Formula  Space group  Case  Theory  Average volume per atom [Å3/atom]  expt.
Rb2PdO2  Cmc21  -  HSE06  18.4  -
Mg5HgSe4Te2  P3m1  -  SevenNet-0 (machine-learned potential)  29.9  -
Mg2GeO4  Fd-3m  at a pressure of 3 GPa  WC  10.0  Mg2GeO4 (Fd-3m) at ambient pressure: volume 10.01 Å³/atom (diffraction)
YZrIr2Al  I-4m2  -  PBEsol  19.5  -
TaNbCu3Al3  P4mm  (001)-plane biaxial strain: -1.5%  HSE06  14.6  -
RbCdInI6  P312  -  r2SCAN  46.1  -
Sc2CF2  R-3m  (0001)-plane biaxial strain: +1.5%  rVV10  13.5  -
Ga2SeTe2  Imm2  at 8 GPa  LDA  24.1  -
Ba3Mg2Zn  P4/mmm  -  PET-OMAD-S (machine-learned potential)  36.5  -
Ba4Pt4Zn3Cd  Imm2  -  PBEsol  25.7  -
PdTe2Se3  Pm  -  r2SCAN  25.6  -
Ni2AgIn  P4/mmm  -  OFR2  14.1  -
HfZr3V4Sn4  Amm2  -  PBEsol  19.0  -
TiAuZnIn  F-43m  -  PBEsol  17.1  -
HfPdAgAl  F-43m  at a pressure of 20 GPa  LDA  14.7  -
Cd4Co  I4/m  (001)-plane biaxial strain: +1.5%  PBEsol  18.4  -